Within r2SCAN meta-GGA, nickel substituting for iridium (Ni_{Ir}) (next to 12 Ir) in Ir3Co (#187) (site fraction 1/27) is found to have a density of states within about 0.4 eV of the Fermi energy of 0.989 states/eV per atom, a spin polarisation in the vicinity of the Fermi level of 1.26 %, a total spin moment per cell of 22.79 Bohr magnetons and a maximum atom-resolved spin moment of 2.103 Bohr magnetons. In the lab, ZrSe2 (P-3m1) shows an ionisation energy of 6.12 eV (single crystal, (001) face, photoemission). Within N12-SX, a two-dimensional (2D) nanosheet of zirconium diselenide (#166) (4-layer) is found to have a VBM depth below vacuum of 6.01 eV. A (10-10) slab of NiAs-type aluminum phosphide (#194) (d_slab = 9.3 Å) was studied in DFT-LDA (remark: doubtful: it includes the strain energy of another functional's geometry), where its γ_surf equals 1.34 J/m². Neutral hydrogen at an interstitial site (H_{i}) in ordered Ta7W0.5Mo0.5 (#123) (supercell size: 32 atoms) was studied in r²SCAN+D3(BJ)-ATM, where its density of states within about 0.4 eV of the Fermi energy equals 1.091 states/eV per atom.